Task: estimate the LDA+U result for BaCu2O2 (space group I41/amd) (-3% (100) biaxial strain).
Answer: average volume per atom 15.1 Å3/atom
Experimentally, unstrained BaCu2O2 (I41/amd) has a volume of 16.48 Å³/atom (diffraction).

Q: What does LAK give for BIBO (B3BiO6)?
A: The calculated bandgap is 4.29 eV.
In experiments on it, the band gap is 4.55 eV (single crystal).

Q: What does rigid-ion Morse (force field) give for MgO4Zn3 (space group Cm) (+1.5% (001) biaxial strain)?
A: The average volume per atom is 11.9 Å3/atom.

Q: What does LAK give for Mg6AuAg (space group P4/mmm) (remark: doubtful: it includes the strain energy of another functional's geometry)?
A: The formation energy per atom is -0.16 eV atom⁻¹.